First-principles data

rock salt SnTe; r2SCAN+rVV10; calculated band gap 0.00 eV; vs measured: band gap 0.18 eV (NaCl type, at L)
Na2S2O6 [P321]; HSE06; calculated band gap 7.06 eV
CaH2F2 [Pa-3]; r²SCAN; calculated band gap 8.38 eV
BaAc2Te4 [I-42d]; HSE06; calculated band gap 2.21 eV
Cs2KBiCl6 [Fm-3m]; DD-RSH-CAM with spin-orbit coupling; calculated band gap 5.73 eV; vs measured: optical gap 3.35 eV (powder, diffuse reflectance)
InGa2Se3 [C2/m]; HSE06; calculated band gap 1.38 eV
B2S3 [Cm]; HSE06; calculated band gap 3.45 eV; vs measured: B2S3 (phase not stated): band gap 3.7 eV
Na2(NO3)(OH) [Cm]; HSE06; calculated band gap 4.43 eV
Al4SiS4 [I-4]; r2SCAN+rVV10; calculated band gap 2.44 eV
AlCrO3 [R3c]; HSE06; calculated band gap 4.77 eV
K2NbSbO6 [R-3m]; G0W0 with spin-orbit coupling; calculated band gap 3.54 eV
K2AgSb [R3m]; HSE06; calculated band gap 0.57 eV